First-principles data

NiBr4 (P-3m1, trigonal); r2SCAN+rVV10 (remark: the magnetic order is undecided); maximum on-site magnetic moment 1.54 Bohr magnetons; saturation magnetic polarisation J_s 0.18 T; energetic preference for ferromagnetism over the lowest-lying alternative ordering 0.0 meV per magnetic atom
Co2FeAl (Fm-3m, cubic); r²SCAN; maximum on-site magnetic moment 2.93 Bohr magnetons; saturation magnetic polarisation J_s 1.29 T; modulus of the electron spin polarization P(E_F) 64 % [lab value: saturation magnetisation 1.23 T (bulk); CoFe0.5Al0.5 (Pm-3m): ordered moment 2.68 μB (film, 10 nm, for Fe, 300 K, XMCD sum rules)]
Mn3Ni8Cu2Ga3 (Pmmm, orthorhombic); r²SCAN; maximum on-site magnetic moment 3.65 Bohr magnetons; saturation magnetic polarisation J_s 0.90 T; modulus of the electron spin polarization P(E_F) 1 %; energetic preference for ferromagnetism over the lowest-lying alternative ordering 71 meV per magnetic atom
Ni9Bi (C2/m, monoclinic); r²SCAN (remark: the magnetic order is undecided); maximum on-site magnetic moment 0.82 Bohr magnetons; saturation magnetic polarisation J_s 0.54 T; modulus of the electron spin polarization P(E_F) 69 %; energetic preference for ferromagnetism over the lowest-lying alternative ordering 0.0 meV per magnetic atom